Gd4GaSbS9 (Aea2): theory against experiment

Volume
- calculated, HSEsol: 21.77 Å³/atom
- calculated, r²SCAN0: 22.52 Å³/atom
- calculated, DFT (r2SCAN): 22.54 Å³/atom
- calculated, hybrid DFT (HSE06): 22.56 Å³/atom
- calculated, optB88-vdW: 22.52 Å³/atom
- calculated, revPBE+D3: 21.21 Å³/atom
- calculated, DFT (LDA): 20.84 Å³/atom
- calculated, B3LYP: 23.96 Å³/atom
- calculated, RPBE: 23.76 Å³/atom
- calculated, r²SCAN+D4: 22.21 Å³/atom
- calculated, DFT (PBE): 22.76 Å³/atom
- calculated, vdW-DF2: 24.67 Å³/atom
- calculated, DFT (PBEsol): 21.5 Å³/atom
- calculated, PBE0: 22.55 Å³/atom
- expt.: 22.16 Å³/atom (293 K, diffraction)

Density
- calculated, DFT (r2SCAN): 5.45 g/cm³
- expt.: 5.54 g/cm³ (orthorhombic, single crystal, X-ray density)

Band gap
- calculated, r²SCAN+U, with Gd³⁺ and U = 5 eV, on the r²SCAN structure: 2.39 eV
- calculated, HSE06+D3: 3.16 eV
- calculated, HISS, on the r²SCAN structure: 3.51 eV
- calculated, DFT (PBE): 1.45 eV
- calculated, HSE06, on the r²SCAN structure: 3.11 eV
- calculated, HSEsol: 3.01 eV
- calculated, PBE0: 3.82 eV
- calculated, revPBE: 1.46 eV
- calculated, hybrid DFT (HSE06): 3.11 eV
- calculated, DFT (PBEsol): 1.56 eV
- calculated, LC-ωPBE, on the r²SCAN structure: 7.89 eV
- calculated, DFT (r2SCAN): 2.48 eV
- calculated, DFT (LDA): 1.58 eV
- calculated, revPBE+D3: 1.69 eV
- expt.: 2.41 eV (orthorhombic)